Simulation summary

| Compound | Space group | Functional | Volume per atom [Å^3/atom] | measured |
|---|---|---|---|---|
| PdCrO<sub>4</sub> | Cmmm | r²SCAN | 10 | - |
| PaCl<sub>5</sub> | C2/c | optB86b-vdW | 30 | volume = 30.38 Å³/atom (diffraction) |
| Na<sub>2</sub>ZnGe | Cmcm | r²SCAN | 23 | volume = 23.45 Å³/atom (167 K, diffraction) |
| TlBiP<sub>2</sub>S<sub>6</sub> | P2<sub>1</sub> | r2SCAN+rVV10 | 24 | volume = 23.81 Å³/atom (273 K, diffraction) |
| Li<sub>2</sub>AgSb | F-43m | r2SCAN+rVV10 | 18 | volume = 17.83 Å³/atom (diffraction) |
| TiO(SO<sub>4</sub>)·H<sub>2</sub>O | P2<sub>1</sub>2<sub>1</sub>2<sub>1</sub> | r2SCAN+rVV10 | 11 | - |
| Ca<sub>5</sub>Ga<sub>3</sub> | I4/mcm | r²SCAN | 29 | - |
| Li<sub>2</sub>NiGe<sub>2</sub> | I4<sub>1</sub>/amd | r²SCAN | 14 | - |
| Cu2Cd3P10 | R3m | r²SCAN | 19 | - |
| HfHg | P4/nmm | optB86b-vdW | 21 | - |
| sulvanite (Cu<sub>3</sub>VS<sub>4</sub>) | - | r2SCAN+rVV10 | 19 | volume = 19.59 Å³/atom (diffraction) |
| Ni<sub>6</sub>O<sub>7</sub> | P-1 | r²SCAN | 9 | - |
| CaGaGe | P63/mmc | r²SCAN | 22 | volume = 22.31 Å³/atom (diffraction) |
| CoSeS | Pmn2<sub>1</sub> | r²SCAN | 16 | - |
| ScCrF<sub>6</sub> | Fm-3m | r²SCAN | 15 | - |
| YCo<sub>2</sub>Zn<sub>10</sub> | Fmmm | r²SCAN | 15 | - |